## K2 Ni1 O2 [I4/mmm], -2% biaxial strain in the (001) plane
PBE+U results
maximum local spin moment: 1.593 μB

## W2Zr2S5Se3 [P3m1]
PBE+D3(BJ) results
N(E) within ~0.4 eV of E_F: 0.256 states/eV per atom

## Ti2 Zn1 [I4/mmm], on the lattice of Hf2Zn
DFT-PBE results
elastic stiffness c13: 32.47 GPa
elastic stiffness c33: 53.44 GPa
elastic stiffness c44: 65.39 GPa
directionally averaged bare plasma frequency: 3.251 eV
Drude plasma frequency for light polarized in the basal plane: 3.439 eV
Drude plasma frequency for light polarized along c: 2.837 eV

## Ge1 In1 Sc1 Te4 [R3m]
DFT-r2SCAN results
N(E) within ~0.2 eV of E_F: 0.317 states/eV per atom

## Ta2WVP4 [P3m1]
DFT-PBEsol results
D_calc: 10.27 g/cm3
mean nearest-neighbour distance: 2.445 Å
a-axis length: 3.228 Å
unit cell dimension c: 12.90 Å
⟨d_NN⟩ (V site, 6-fold coordination): 2.384 Å

## TiSiO4 (titanium orthosilicate) [P21]
rigid-ion Morse (force field) results
cell volume per atom: 20.0 Å³/atom

## SiSn [Cm], -1% biaxial strain in the (100) plane
DFT-PBEsol results
a-axis length: 14.11 Å
cell length b: 4.173 Å
unit cell dimension c: 7.265 Å
D_calc: 4.625 g/cm3
mean nearest-neighbour distance: 2.470 Å
minimum first-shell coordination distance d_min of Si: 2.356 Å

## Ga1 O6 Sc3 [R32], R32 order with 38% unlike pairs
DFT-r2SCAN results
remark: doubtful: it includes the strain energy of another functional's geometry
relative energy E_rel (reference: R3 ordering): 0.156 meV per atom

## HfZr3C2N2 [Cm], -3% biaxial strain in the (001) plane
DFT (LDA) results
E_strained − E_unstrained: 43.65 meV per atom
average in-plane stress (σ_xx + σ_yy)/2 (tensile > 0): -20.18 GPa

## Sb4 Se3 Te3, 2D slab, +3% biaxial strain in its plane
DFT-PBE results
electron affinity (EA): 5.18 eV

## Nb1 O4 Ti1 [Cmmm], +1.12% shear strain between [010] and [001]
DFT-PBE results
N(E) within ~0.2 eV of E_F: 0.607 states/eV per atom
E_strained − E_unstrained: 0.423 meV per atom
shear component of the stress tensor: 1.086 GPa

## FePt (iron platinum) [Pm-3m], on the lattice of FeCo
DFT-r2SCAN results
N(E) within ~0.2 eV of E_F: 0.893 states/eV per atom
Fermi velocity averaged over the Fermi surface: 4.436 10⁵ m/s
spin polarisation in the vicinity of the Fermi level: -79.29 %
maximum local spin moment: 2.909 μB
experimental value: unstrained FePt (CuAuI type, P4/mmm): ordered moment = 2.8 μB (for Fe, 300 K, ordered, moment parallel to c, neutron diffraction)

## Li2CoGeO4 [P2/m], +2% uniaxial strain along [010]
PET-OMat-S (machine-learned potential) results
cell volume per atom: 9.2 Å³/atom

## InGa3Se3S [P3m1], -1% biaxial strain in the (0001) plane
HSE06@PBE results
calculated minimum vertical band gap: 1.650 eV

## R8 elemental silicon, +1% biaxial strain in the (0001) plane
spline MEAM (force field) results
remark: doubtful: this method may have relaxed the cell to another structure than the given one; without LO-TO splitting
maximum zone-center phonon frequency (no LO-TO splitting): 549 cm-1
experimental value: unstrained Si (diamond cubic, Fd-3m): highest zone-centre phonon = 520 cm⁻¹ (single crystal, micro-Raman)

## cubic barium metatitanate [Pm-3m]
DFT-r2SCAN results
cell volume per atom: 12.9 Å³/atom
experimental value: volume = 13.61 Å³/atom (diffraction)

## Ga1 In1 S2, 2D slab
DFT-HSE06 results
ionisation energy: 6.85 eV

## In1 S1 Sc1 Te2, 2D slab
PET-OMat-S (machine-learned potential) results
remark: without LO-TO splitting
maximum zone-center phonon frequency (no LO-TO splitting): 266 cm-1

## Mn2P (dimanganese phosphide) [P-62m]
optB86b-vdW results
net magnetization: 1.16 Bohr magnetons per atom

## Fe1 Si4 V3 [R3], on the lattice of Mn3FeSi4
DFT-PBEsol results
N(E) within ~0.2 eV of E_F: 0.580 states/eV per atom

## HgAl2S4 [I-4]
PET-OMat-S (machine-learned potential) results
cell volume per atom: 23.4 Å³/atom
experimental value: volume = 22.07 Å³/atom (diffraction)

## Ge1 S1 Se1 [P3m1]
DFT (LDA) results
cell volume per atom: 20.1 Å³/atom

## GeTe (germanium(II) telluride), 2D slab, -1% biaxial strain in its plane
rSCAN results
ionisation energy: 4.23 eV

## S3 Sn1 Sr1 [R3m]
rev-vdW-DF2 results
cell volume per atom: 24.1 Å³/atom